β-PbO2 (P42/mnm), +1.6% uniaxial strain along [110] | WC | volume 14.9 Å³/atom; vs experiment: unstrained PbO2 (P42/mnm): volume = 13.87 Å³/atom (diffraction)
GST124 (I-4m2) | LDA | volume 30.5 Å³/atom
AgNiF4 (Cmmm) | LDA | volume 12.2 Å³/atom
MgZnTi2O6 (R3) | PBE | volume 10.6 Å³/atom
rock-salt ScS (Fm-3m) | LDA | volume 16.7 Å³/atom; vs experiment: volume = 17.23 Å³/atom (diffraction)
2H-WSe2 (P63/mmc), +0.5% biaxial strain in the (0001) plane | SevenNet-l3i5+D3(BJ) (machine-learned potential) | volume 20.1 Å³/atom; vs experiment: unstrained WSe2 (P63/mmc): volume = 20.26 Å³/atom (diffraction)
YScAlN3 (Imm2), +2.4% uniaxial strain along [001] | PET-OMat-S (machine-learned potential) | volume 11.9 Å³/atom
NaAu3S2 (Fd-3m) | MACE-MPA-0 (machine-learned potential) | volume 20.9 Å³/atom